Computed values

| compound | symmetry | case | theory | result | measured |
|---|---|---|---|---|---|
| GaB$_2$N$_2$P | I-4m2 | - | LDA | electron effective mass 0.40 mₑ | - |
| intermetallic AgAl$_3$ | P4/mmm | - | PET-OMAD-S (machine-learned potential) | elastic tensor component C$_{44}$ 30.24 GPa; Poisson's ratio (Voigt–Reuss–Hill average) 0.329; longitudinal sound speed in the polycrystalline material 5.304 km/s; polycrystalline transverse sound velocity 2.678 km/s; θ$_D$^el 353.7 K | - |
| intermetallic RuRh | P-3m1 | - | PBEsol | atomic volume 13 Å³/atom | - |
| ZrWN (zirconium tungsten nitride) | P3m1 | - | r²SCAN | lowest zone-centre optic mode frequency (negative when imaginary) 124.3 1/cm; 300 K lattice-scattering resistivity in the basal plane 27.38 μΩ cm; 300 K lattice-scattering resistivity along c 19.97 μΩ cm; dimensionless electron–phonon coupling λ$_{el}$-ph 0.554; electronic mean free path at T = 300 K 5.578 nm | - |
| MnP-type NiSi | - | - | WC | electronic DOS in a window of about ±0.2 eV centered on the Fermi energy 0.254 states/eV per atom | - |
| hexagonal Na3P | P63/mmc | +1% biaxial strain in the (0001) plane | PBEsol | E$_{strain}$ 0.347 meV per atom; average in-plane normal stress (+ tensile, − compressive) 0.698 GPa | - |
| B1 LiCl | - | biaxial ε$_∥$ = +2.4%, (001) plane | PBE | atomic volume 18 Å³/atom | unstrained LiCl (Fm-3m): volume 17.00 Å³/atom (diffraction) |
| MgHgS2 | P-4m2 | -3% uniaxial strain along [001] | PBE+D3(BJ) | atomic volume 24 Å³/atom | - |